Within r2SCAN meta-GGA, monoclinic BaBiO3 in C2/m is found to have a cell volume per atom of 17 Å³ per atom. In the lab, it shows a volume of 16.35 Å³/atom (diffraction).
Ge1 Mn1 Ru1 V1 in F-43m, cubic was studied in r2SCAN meta-GGA, where its cell volume per atom equals 13 Å³ per atom.
Ag1 Ti1 Zn1 in P63/mmc, hexagonal was studied in r2SCAN meta-GGA, where its cell volume per atom equals 16 Å³ per atom.
Within HSE06 hybrid DFT, calcium tetrafluoroberyllate in I41/amd, tetragonal is found to have a cell volume per atom of 12 Å³ per atom.
Ag1 Li1 O4 Rb4 in C2/m, monoclinic was studied in r2SCAN meta-GGA, where its cell volume per atom equals 18 Å³ per atom.
Within DFT (PBE), Ag1 As1 K2 Se4 in Fddd, orthorhombic is found to have a cell volume per atom of 32 Å³ per atom.
Within r2SCAN meta-GGA, CoMnN2 in P-4m2 is found to have a cell volume per atom of 10 Å³ per atom.
Cs1 Fe1 H6 K2 in I4/mmm, tetragonal was studied in r2SCAN meta-GGA, where its cell volume per atom equals 15 Å³ per atom.